Simulation summary

r2SCAN+rVV10 run on ZnC2PH6Cl (space group P21/c) finished: theoretical E_gap = 3.53 eV
DFT (r2SCAN) run on RbSbS2 (space group C2/c) finished: high-frequency dielectric constant ε_∞ = 4.84
r2SCAN+rVV10 run on CsF2HMg (space group P4/mmm, #123) finished: theoretical E_gap = 5.41 eV
DFT (r2SCAN) run on actinium aluminum hydride (AcAl2H) (space group P3m1, #156) finished: net spin moment = 0.00 Bohr magnetons per atom
hybrid DFT (HSE06) run on lithium calcium copper phosphide (Li2CaCu2P2) (space group R-3m, #166) finished: theoretical direct gap E_g^dir = 1.87 eV, volumetric mass density = 3.70 g cm⁻³, energy relative to competing phases = -9 meV per atom
DFT (r2SCAN) run on potassium copper telluride (KCuTe2) (space group P4/nmm, #129) finished: lowest plasma energy ħω_p over all polarisations = 0.16 eV, solar absorption efficiency of a flat surface = 43 %, visible light transmittance of a film 200 nm thick = 5 %, principal plasma energy ratio ħω_p,mid/ħω_p,max = 1, reflectance at 555 nm = 44 %, −ε_1/ε_2 at 555 nm = 0.05
PBEsol with the coupling to phonons run on palladium hydride (PdH) (space group R3m, #160) finished: electronic heat capacity coefficient γ_el = 3.06 mJ/(mol K²)
DFT (r2SCAN) run on potassium lithium thorium phosphide (KLi2ThP2) (space group P-3m1, #164) finished: volumetric mass density = 3.52 g cm⁻³, energy relative to competing phases = 59 meV per atom, cohesion energy = 3.75 eV per atom, Fermi-level density of states = 0.33 per eV per atom
DFT (r2SCAN) run on TaRuP (space group Pnma) finished: −ε_1/ε_2 at 633 nm = 0.00, reflectance at 633 nm = 57 %, visible light transmittance of a film 10 nm thick = 15 %, difference in reflectivity between polarization directions at a wavelength of 633 nm = 7 points
DD-r2SCANH run on lithium vanadium oxide (LiVO3) (space group R3c, #161) finished: bandgap difference (lowest direct − fundamental, DD-r2SCANH) = 0.31 eV
rev-vdW-DF2 run on beryllium hafnium fluoride (BeHfF6) (space group R-3, #148) finished: volumetric mass density = 5.20 g cm⁻³, energy relative to competing phases = 111 meV per atom
r2SCAN, at 300 K with vibrations run on ClCuO2Sr2 (space group R-3m, #166) finished: r2SCAN volume at 300 K including vibrational effects = 21.53 Å³ per atom; vs experiment: ClCuO2Sr2 (P3121): volume = 21.34 Å³/atom (diffraction)
DFT (r2SCAN) run on intermetallic TiGa2Al (space group I4/mmm, #139) finished: volumetric mass density = 5.81 g cm⁻³, energy relative to competing phases = 48 meV per atom, cohesion energy = 3.88 eV per atom, Fermi-level density of states = 0.36 per eV per atom
the learned potential PET-MAD, at its own relaxed structure and not DFT's run on bismuth magnesium oxide (BiMgO3) (space group R3, #146) finished: MLIP-relaxed volume = 12.59 Å³ per atom, ΔE_f (MLIP-only relaxation) = -1.830 eV per atom, energy above the convex hull after relaxation with a machine-learned potential alone = 23 meV per atom
DFT (r2SCAN) run on titanium tungsten germanide (Ti2WGe2) (space group Pmc21, #26) finished: heat of formation = -0.39 eV per atom
DFT (r2SCAN) run on intermetallic W4Os (space group I4/m, #87) finished: mean atomic volume = 15.6 Å³ per atom
DFT-PBEsol run on NaThRuH6 (space group F-43m) finished: net spin moment = 0.00 Bohr magnetons per atom
hybrid DFT (HSE06) run on CuGa2PSe2 (space group I-4m2, #119) finished: theoretical direct gap E_g^dir = 1.28 eV, volumetric mass density = 5.03 g cm⁻³, energy relative to competing phases = 11 meV per atom
DFT (r2SCAN) run on BaPtAlSi2 (space group I4mm) finished: volumetric mass density = 6.71 g cm⁻³, cohesion energy = 4.77 eV per atom, Fermi-level density of states = 0.28 per eV per atom
PBEsol, from the optical spectrum run on NaTl2Bi (space group Fm-3m), wavelength: 300, thickness: 10 finished: free-carrier plasma energy = 2.10 eV
DFT (r2SCAN) run on holmium aluminum carbide (Ho3AlC) (space group Pm-3m, #221) finished: heat of formation = -0.55 eV per atom
an independent-particle absorption spectrum (r2SCAN, shifted to HSE06's gap) run on cadmium technetium oxide (CdTc2O8) (space group P-3m1, #164) finished: optical birefringence at 589 nm = 0.012, n(589 nm) = 2.01, theoretical absorption onset relative to the band gap = 0.04 eV
r2SCAN+rVV10 run on MoSe2 (space group P31m) finished: lowest optical phonon frequency = -72 cm^-1, highest zone-centre phonon wavenumber with the longitudinal-optical (LO) correction = 341 cm^-1
DFT (r2SCAN) run on calcium zinc nitride (CaZnN) (space group P4/nmm, #129) (remark: the magnetic order is undecided) finished: maximum atomic magnetic moment μ_max = 0.11 μB, magnetization = 0.04 T, absolute spin polarisation at the Fermi level = 25 %, min(E_non-FM) − E_FM = 1 meV per magnetic atom